Formula, Space group, Case, expt., Functional, Result
1T-FeCl2, -, "two-dimensional crystal, 4 layers", -, rev-vdW-DF2, cleaving energy 0.25 J/m^2
ordered CuI0.25Cl0.75, "P-43m, cubic", -, -, SCAN, calculated energy gap 1.02 eV
Sc2O3, -, "(0001) thin film, about 7 Å thick", -, PBEsol, E_vac − E_CBM 3.63 eV
ThCr2Si2-type LaCo2P2, I4/mmm, -, "a = 3.815, c = 11.04 Å", PBEsol, cell parameter a 3.727 Å; c 11.07 Å; calculated density 6.886 g/cm^3; mean nearest-neighbour (NN) spacing 2.371 Å; minimum interatomic distance 2.191 Å